| crystal | symmetry | system | functional | remark | result | experiment |
|---|---|---|---|---|---|---|
| Al2AsP | R3m | - | PBE | - | lowest optical-branch frequency at the BZ center (negative for an imaginary mode) 90.23 cm-1 | - |
| Li4NH | I41/a | -2% biaxial strain in the (100) plane | PBEsol | - | lowest optical-branch frequency at the BZ center (negative for an imaginary mode) 162.8 cm-1; average electronic part of the relative permittivity 5.375; direction-averaged n(0) 2.318 | - |
| Cl2Ge | - | freestanding sheet | r2SCAN | - | lowest optical-branch frequency at the BZ center (negative for an imaginary mode) -48.19 cm-1 | - |
| wurtzite AlSb | P63mc | +1.5% biaxial strain in the (0001) plane | LDA | - | lowest optical-branch frequency at the BZ center (negative for an imaginary mode) 45.07 cm-1 | - |
| ScInGaN3 | Imm2 | - | optB88-vdW | - | lowest optical-branch frequency at the BZ center (negative for an imaginary mode) 109.2 cm-1 | - |
| SnI4 | P-43m | - | r2SCAN+D3(BJ) | - | lowest optical-branch frequency at the BZ center (negative for an imaginary mode) 40.17 cm-1 | - |
| In2AlP2Sb | Imm2 | +0.75% biaxial strain in the (100) plane | PBEsol | - | lowest optical-branch frequency at the BZ center (negative for an imaginary mode) 49.13 cm-1 | - |
| half-Heusler NiSnTi | - | ε_biax = +1.5% in the (001) plane | SevenNet-0+D3(BJ) (machine-learned potential) | - | lowest optical-branch frequency at the BZ center (negative for an imaginary mode) 173.6 cm-1 | - |
| InSbSe3 | - | freestanding sheet | PBEsol | - | lowest optical-branch frequency at the BZ center (negative for an imaginary mode) 32.84 cm-1 | - |
| GaInSb2 | P3m1 | - | PET-OMat-S (machine-learned potential) | - | lowest optical-branch frequency at the BZ center (negative for an imaginary mode) 31.57 cm-1 | - |
| C8Si7Zr | Pm | - | PET-OMAD-S (machine-learned potential) | - | lowest optical-branch frequency at the BZ center (negative for an imaginary mode) 107.2 cm-1 | - |
| ClCu2I | P3m1 | - | PET-MAD-S 1.6 (machine-learned potential) | - | lowest optical-branch frequency at the BZ center (negative for an imaginary mode) 31.51 cm-1 | - |
| O3Sc2 | R-3c | under uniaxial strain of +2% in the [0001] direction, other dimensions fixed | PBEsol | - | lowest optical-branch frequency at the BZ center (negative for an imaginary mode) 194.9 cm-1; average electronic part of the relative permittivity 4.820; direction-averaged n(0) 2.195; refractive index difference ne − no -0.069 | unstrained O3Sc2 (Ia-3): electronic permittivity 3.96 (square of refractive index), refractive index 1.96 (polycrystal, at 1060 nm) |
| AlB5N3P3 | Amm2 | - | GFN1-xTB (tight binding) | doubtful: it relaxed to a cell whose proportions differ from the given one's by over 8% | lowest optical-branch frequency at the BZ center (negative for an imaginary mode) -264.1 cm-1 | - |
| AlN2Sc | C2/m | - | PBEsol | - | lowest optical-branch frequency at the BZ center (negative for an imaginary mode) 217.4 cm-1; average electronic part of the relative permittivity 8.097 | - |
| InAl2As3 | P3m1 | - | PBEsol | - | lowest optical-branch frequency at the BZ center (negative for an imaginary mode) 46.52 cm-1 | - |
| ZrTiO4 | P21212 | -1% biaxial strain in the (010) plane | PBE | - | lowest optical-branch frequency at the BZ center (negative for an imaginary mode) 91.63 cm-1; average electronic part of the relative permittivity 6.247; direction-averaged n(0) 2.499 | ZrTiO4 (Pbcn): refractive index 2.2 (film, at 500 nm) |
| AlInO3 | R3c | fixed GaAlO3 cell | PBEsol | - | lowest optical-branch frequency at the BZ center (negative for an imaginary mode) 155.0 cm-1; average electronic part of the relative permittivity 4.029 | - |
| MoO9Te2 | P4/mmm | - | CHGNet 0.3.0 (machine-learned potential) | - | lowest optical-branch frequency at the BZ center (negative for an imaginary mode) -142.5 cm-1 | - |
| OSn | - | freestanding sheet | PBEsol | - | lowest optical-branch frequency at the BZ center (negative for an imaginary mode) 108.5 cm-1 | - |
| AgCdN | P-6m2 | - | SevenNet-l3i5 (machine-learned potential) | - | lowest optical-branch frequency at the BZ center (negative for an imaginary mode) 83.11 cm-1 | - |
| In4SSeTe2 | P3m1 | - | PET-MAD-S 1.6+D3(BJ) (machine-learned potential) | - | lowest optical-branch frequency at the BZ center (negative for an imaginary mode) 18.07 cm-1 | - |
| rutile O2W | - | - | r2SCAN | - | lowest optical-branch frequency at the BZ center (negative for an imaginary mode) 131.7 cm-1 | - |
| InBP2 | P-4m2 | - | PET-MAD-S 1.6 (machine-learned potential) | - | lowest optical-branch frequency at the BZ center (negative for an imaginary mode) 54.45 cm-1 | - |